compound & symmetry & case & theory & remark & result & lab value \\
\hline
hexagonal TiB2 & - & (11-20) face, 10.6 Å thick & GGA-PBEsol & - & mean distance to the nearest neighbour 1.929 Å; distance between the film's outermost nuclei 9.074 Å; shortest distance between two atoms 1.687 Å & - \\
BiSbS3 & No. 12 & sheet, 1 ML & HSE06@PBE & - & ionization energy 6.58 eV & - \\
WMoSSe3 & No. 156 & neutral molybdenum-site vacancy (VMo), biaxial ε_∥ = -2% on (0001), 24 atoms/cell & GFN1-xTB (tight binding) & - & computed gap between filled and empty levels 0.000 eV & - \\
gray tin (Sn) & - & (111) face, d_slab = 7.5 Å, hydrogen termination & PBEsol+D3 & - & ionization energy 4.54 eV & - \\
Ca3Sr & Pm-3m & - & LDA & - & density of states within about 0.2 eV of the Fermi level 1.125 states/eV per atom & - \\
InGaNSb & No. 156 & - & PET-OMat-S (machine-learned potential) & - & lowest optical phonon at the zone centre (negative if imaginary) 51.42 cm⁻¹ & - \\
Ge2InSbTe5 & No. 156 & substitutional iodine on the tellurium site (ITe) (site 3 of 5), 1 in every 20 substituted & r²SCAN & doubtful: it includes the strain energy of another functional's geometry & substitution energy 0.02 eV & - \\
HfZrN2 (hafnium zirconium nitride) & No. 123 & - & GGA-PBEsol & - & density of states within about 0.4 eV of the Fermi level 0.309 states/eV per atom; shear modulus (Hill average) 168.3 GPa; Young's modulus (Hill average) 420.8 GPa; energy of mixing from ZrN and HfN in the Fm-3m structure 2.866 meV/atom; Poisson's ratio (Hill average) 0.250; longitudinal speed of sound in a polycrystal 6.875 km/s & - \\
K2Pb2PSb & No. 156 & (11-20) face, 4.4 Å thick & HSE06@PBE & - & computed smallest direct gap 1.372 eV & - \\
CoPd intermetallic & No. 187 & (11-20) face, 9.3 Å thick & PBE+rVV10L & - & magnetic moment 1.11 μB per atom & - \\
BaNbO3 (barium niobium oxide) & No. 166 & - & GGA-PBE & - & density of states within about 0.4 eV of the Fermi level 0.263 states/eV per atom & - \\
Cu3Au-type PtCu3 & - & (111) face, 8.6 Å thick & GGA-PBE & - & density of states within about 0.2 eV of the Fermi level 0.367 states/eV per atom & - \\
Zn2SnGeN4 & No. 7 & - & PBE0@PBE & - & computed band gap 2.74 eV & - \\
CdI2-type SnSe2 & - & sheet, thickness of 2 layers & LDA (VWN) & - & computed band gap 0.51 eV & bulk SnSe2 (1T layered hexagonal (trigonal), P-3m1): band gap 1.0 eV (optical absorption) \\
Sr & No. 229 & (001) face, 21.0 Å thick & r²SCAN & - & mean distance to the nearest neighbour 4.176 Å; distance between the film's outermost nuclei 19.49 Å; shortest distance between two atoms 4.152 Å & - \\
HfZrO4 (hafnium zirconium oxide) & No. 59 & (100) face, 7.1 Å thick & HSE06@PBE & - & computed band gap 5.40 eV & - \\
delafossite CuRhO2 & - & (11-20) face, 4.6 Å thick & PW91 & - & electron affinity 4.47 eV & - \\
Mn3Co3SO5 & No. 157 & - & r²SCAN & not the ground state & magnetic moment 1.55 μB per atom & - \\
GaAs & P63/mmc & (11-20) surface, 3.8 Å film & GGA-PBE & - & computed band gap 0.00 eV & bulk GaAs (sphalerite, F-43m): band gap 1.42 eV (298 K) \\
InGa2Al2N5 (indium gallium aluminum nitride) & No. 8 & neutral nitrogen-site vacancy (VN) (next to 3 Ga and 1 In), 30-atom supercell & mBJ & doubtful & net spin moment of the cell 0.938 μB & - \\
FeSe & P4/nmm & sheet, 2 layers & GGA-PBE & doubtful & work function 4.33 eV & FeSe (P4/nmm): work function 5.05 eV (on the (001) face, by laser photoemission, on a cleaved crystal) \\
Hf3Se5S & P31m & - & MS2 & doubtful: it includes the strain energy of another functional's geometry & energy of mixing from HfSe2 and HfS2 in the P-3m1 structure 0.865 meV/atom & - \\
HfSeS & No. 12 & - & PET-MAD-S 1.6+D3(BJ) (machine-learned potential) & - & volume 23.9 Å³ per atom & - \\
PbZnTe2 & P63mc & - & PET-OMat-S+D3(BJ) (machine-learned potential) & - & bulk modulus 24 GPa & - \\